Ta3Ni4 (R-3, no. 148)
functional: PBE
average DOS within approximately ±0.4 eV of the Fermi level: 0.991 states/eV per atom

PtMo3Te8 (Pmm2, no. 25)
functional: rVV10
mean atomic volume: 26.9 Å³ per atom

WS3 (tungsten trisulfide) (Pm-3m, no. 221), 4 GPa
functional: PBEsol
mean atomic volume: 24.1 Å³ per atom

V2CoP (I-4, no. 82)
functional: PBE
formation energy: -0.61 eV/atom

W2TaSi6 (C2/m, no. 12)
functional: PBE
mean bond length between the Ta site and its 10 nearest neighbours: 2.669 angstrom

Al2GaNP2 (P3m1)
functional: r²SCAN
formation energy: -0.54 eV/atom

Y2Sc3InN6 (Cm, no. 8), under biaxial strain of -1.2% in the (001) plane
functional: SevenNet-0 (machine-learned potential)
E(ε) − E(0): 3.959 meV atom⁻¹
average in-plane normal stress (+ tensile, − compressive): -4.146 GPa

Mo2CoS4 (C2/m, no. 12), under biaxial strain of -1.5% in the (010) plane
functional: MACE-MPA-0 (machine-learned potential)
mean atomic volume: 15.0 Å³ per atom
experiment: unstrained Mo2CoS4 (C2/m): volume = 15.82 Å³/atom (diffraction)

KAgN2O4 (Cm, no. 8)
functional: PBE
formation energy: -0.55 eV/atom

ordered Zn0.5Cd0.5Te (P-4m2, no. 115), under biaxial strain of +2.4% in the (001) plane
functional: PBE0
calculated minimum direct band gap: 2.537 eV

CdZnAsI (R3m, no. 160)
functional: r²SCAN
remark: doubtful: it includes the strain energy of another functional's geometry
formation energy: -0.36 eV/atom

CaCr2Ge2 (Fddd, no. 70)
functional: PBE
formation energy: -0.06 eV/atom

BiSb5Te9, 2D slab
functional: MS2
electron affinity χ: 4.45 eV

TaVO4 (Cmmm, no. 65)
functional: PBE
mass per unit volume: 7.256 g/cm3
mean nearest-neighbor separation: 2.003 angstrom
lattice parameter a: 6.617 angstrom
b lattice parameter: 6.742 angstrom
lattice parameter c: 3.035 angstrom
mean bond length between the V site and its 6 nearest neighbours: 2.022 angstrom

Ge5Si (P3m1), +1% biaxial strain in the (0001) plane
functional: Tersoff (force field)
remark: without LO-TO splitting
highest phonon wavenumber at q = 0 (without LO–TO splitting): 421 cm^-1

In4Ga2P3As3 (Cm, no. 8)
functional: PET-OMat-S (machine-learned potential)
remark: without LO-TO splitting
highest phonon wavenumber at q = 0 (without LO–TO splitting): 325 cm^-1

Mo3VS8 (P-6m2, no. 187), under biaxial strain of -1.5% in the (0001) plane
functional: PBE+D3(BJ)
lattice parameter a: 3.099 angstrom
lattice parameter c: 24.02 angstrom
mass per unit volume: 4.948 g/cm3
mean nearest-neighbor separation: 2.374 angstrom
minimum first-shell distance around V: 2.331 angstrom
distance from V to its farthest first-shell neighbor: 2.331 angstrom

ZrTiVSi3 (Amm2, no. 38)
functional: PET-OMat-S (machine-learned potential)
bulk modulus K: 130 GPa

ordered CdTe0.25S0.75 (P-43m, no. 215), +2.4% axial strain in the [111] direction
functional: PBE
hole effective mass m_h* harmonically averaged over directions: 0.234 m_0

zinc-blende gallium antimonide (F-43m, no. 216)
functional: PBEsol
mean atomic volume: 28.6 Å³ per atom

SrPbTi2O6 (P4mm, no. 99), 5 GPa
functional: PBE
lattice parameter a: 5.527 angstrom
lattice parameter c: 3.982 angstrom
mass per unit volume: 6.643 g/cm3
mean nearest-neighbor separation: 2.049 angstrom
minimum first-shell distance around Ti: 1.841 angstrom
distance from Ti to its farthest first-shell neighbor: 1.962 angstrom

ordered In0.5Ga0.5N (P3m1, no. 156), -4.5% axial strain in the [1-100] direction
functional: MACE-MPA-0 (machine-learned potential)
lowest ω_opt(Γ) (< 0 if imaginary): 100.6 cm^-1

PbSnBr2I2 (R3m, no. 160)
functional: rev-vdW-DF2
lattice parameter a: 4.451 angstrom
lattice parameter c: 39.94 angstrom
mass per unit volume: 5.377 g/cm3
mean nearest-neighbor separation: 3.103 angstrom

Cu4AlVO8 (P2/m, no. 10)
functional: PBE
Cu-site bond distance averaged over the first neighbor shell: 2.106 angstrom

Ca2TiSnO6 (P4/mmm, no. 123)
functional: PBE
mean atomic volume: 12.6 Å³ per atom

perovskite KMgF3 (Pm-3m)
functional: PBE
remark: doubtful
hole effective mass m_h* harmonically averaged over directions: 2.622 m_0

Ti3Ir3Ge2Si (P3, no. 143)
functional: PBEsol
average DOS within approximately ±0.2 eV of the Fermi level: 0.644 states/eV per atom

Pt3HgO6 (Cmmm, no. 65)
functional: MACE-MPA-0 (machine-learned potential)
lowest ω_opt(Γ) (< 0 if imaginary): 71.07 cm^-1

ordered Mg0.25Zn0.75O (P3m1, no. 156), under biaxial strain of -2.4% in the (0001) plane
functional: rigid-ion Morse (force field)
E(ε) − E(0): 8.106 meV atom⁻¹
average in-plane normal stress (+ tensile, − compressive): -4.791 GPa

GaAlAs2 (P3m1)
functional: LDA
remark: doubtful: it includes the strain energy of another functional's geometry
formation energy: -0.38 eV/atom

α-titanium (P63/mmc, no. 194), biaxially strained by +2.4% in the (0001) plane, cell otherwise fixed
functional: r²SCAN
average DOS within approximately ±0.2 eV of the Fermi level: 0.872 states/eV per atom
average v_F: 3.293 10⁵ m/s

HfNbAlC (P-3m1, no. 164), +3% axial strain in the [0001] direction
functional: PET-MAD-S 1.6 (machine-learned potential)
mean atomic volume: 15.6 Å³ per atom